Simulation summary

Formula; Symmetry; Case; Functional; Calculated largest energy gap near the Fermi level [eV]; Calculated E_LUMO − E_HOMO [eV]; experiment
Y3Ag3SnSe8; R-3m; neutral Y-on-Ag antisite, 30-atom cell; hybrid DFT (HSE06); 0.618; 0.000; -
rhombohedral perovskite BiAlO₃; -; Sc substituting for Bi, 1 in every 8 substituted; hybrid DFT (HSE06); 4.360; 4.360; -
Ba₂ZrSnO₆; P4/mmm; neutral Sn self-interstitial, 30-atom simulation cell; DSH; 4.129; 4.129; undoped BaZr0.5Sn0.5O3 (alloy, Pm-3m): band gap = 4.2 eV (UV-vis diffuse reflectance at room temperature)
ZrSe₃ (zirconium triselenide); P2₁/m; Fe substituting for Zr, 1 in every 8 substituted; DFT (r2SCAN); 0.385; 0.385; undoped ZrSe3 (ZrSe3 type, P21/m): optical gap = 1.2 eV (optical absorption)